First-principles data

formula & symmetry & theory & result & measured \\
\hline
Ba6Ge2ON & Fm-3m & r2SCAN+rVV10 & mean Ba Bader volume 29.0 Å^3; mean Ge Bader volume 52.1 Å^3; mean O Bader volume 15.8 Å^3; mean N Bader volume 18.0 Å^3 & - \\
FeCs$_{3}$O$_{3}$ & P2$_{1}$/c, monoclinic & r2SCAN+U & elastic constant C$_{11}$ 41.4 GPa; elastic constant C$_{12}$ 17.5 GPa; elastic constant C$_{13}$ 23.8 GPa; elastic constant C$_{22}$ 48.6 GPa; elastic constant C$_{23}$ 20.4 GPa; elastic constant C$_{33}$ 46.4 GPa & - \\
AlGaRh$_{2}$ & P4/mmm, tetragonal & r²SCAN & shortest Rh–Al bond length 2.58 angstrom; shortest Rh–Ga bond length 2.59 angstrom & - \\
Rb3As5O9 & P31m & r²SCAN & effective mass of electrons in the (001) plane 0.51 mₑ; electron effective mass along the c axis 1.5 mₑ & - \\
K3ScMo3O12 & Pca21 & r²SCAN & average volume per atom 18 Å3/atom & volume = 18.18 Å³/atom (diffraction) \\
NbWMoMn & F-43m & r²SCAN & density of states at the Fermi energy 0.31 per eV per atom & - \\
TiTa2Cr & P4/mmm & r²SCAN & CIE 1976 lightness 77; a* 2; b* (CIELAB color) 0.00; C* value in CIELAB color space 2 & - \\
GaMgLa$_{2}$ & P4/mmm, tetragonal & r²SCAN & real part of the dielectric constant at a wavelength of 633 nm -3.6; optical dielectric constant (imaginary part, 633 nm) 24 & - \\